Simulation summary

Q: What does RPBE give for NaLiHg (space group P-6m2)?
A: The bulk modulus is 18 GPa.

Q: What does PBEsol give for LaScAl2O6 (space group No. 121)?
A: The formation energy is -3.27 eV/atom.

Q: What does GLLB-SC give for ZrSi2O6 (space group No. 21)?
A: The calculated smallest direct gap is 9.002 eV.

Q: What does MACE-MPA-0 (machine-learned potential) give for SiZr2TiO8 (space group No. 25)?
A: The formation energy is -2.99 eV/atom.

Q: What does PBEsol give for YSc2InN4 (space group No. 10) (+3% shear strain between [100] and [010])?
A: The lowest optical phonon at the zone centre (negative if imaginary) is 112.3 cm⁻¹.

Task: estimate the PBEsol result for Sc3TaO7 (space group C2221).
Answer: hole mass (harmonic mean over directions) 1.868 m_e

Task: estimate the PBE+D3(BJ) result for Mg3H4O5 (space group P-3m1) (+1.6% uniaxial strain along [1-100]).
Answer: lattice constant a 3.124 Å, lattice constant c 11.86 Å, density 2.627 g/cm³, mean distance to the nearest neighbour 1.344 Å, shortest distance from O to its first shell of neighbours 0.969 Å and longest distance from O to its first shell of neighbours 2.193 Å

Task: estimate the r2SCAN result for TlCu4Se3 (space group No. 123).
Answer: volume 19.4 Å³/atom

Task: estimate the PBE result for L12 ScPt3.
Answer: density 16.29 g/cm³, mean distance to the nearest neighbour 2.832 Å, lattice constant a 4.005 Å and mean distance from the Pt site to its 12 nearest neighbours 2.832 Å
When it is measured, a = 3.954 Å (Cu3Au type).

Q: What does LDA give for WTiO4 (space group No. 187) (remark: doubtful: it includes the strain energy of another functional's geometry)?
A: The formation energy is -2.56 eV/atom.

Q: What does r2SCAN give for Cs3NbO8 (space group No. 121) (remark: doubtful: it includes the strain energy of another functional's geometry)?
A: The formation energy is -1.58 eV/atom.

Task: estimate the vdW-DF-C09 result for Ti2SSe3 (space group No. 156).
Answer: calculated band gap 0.00 eV

Q: What does r2SCAN give for BaFeO3 (space group No. 221) (no spin)?
A: The volume is 11.5 Å³/atom.
When BaFeO3 (R3m) is measured, the volume is 13.08 Å³/atom (293 K, diffraction).

Q: What does r2SCAN give for Cr5MnO12 (space group No. 5)?
A: The calculated gap between filled and empty bands at the mesh's k-points, which can be wider than the band gap (0 if under 0.1 eV) is 0.00 eV.

Q: What does PET-MAD-S 1.6 (machine-learned potential) give for Co3NiSi8 (space group No. 12)?
A: The volume is 12.5 Å³/atom.

Task: estimate the PBE result for HfMoO4F2 (space group No. 47) (at 2 GPa) (remark: doubtful).
Answer: lattice constant a 3.882 Å, lattice constant b 4.097 Å, lattice constant c 7.845 Å and mean distance from the Hf site to its 6 nearest neighbours 2.033 Å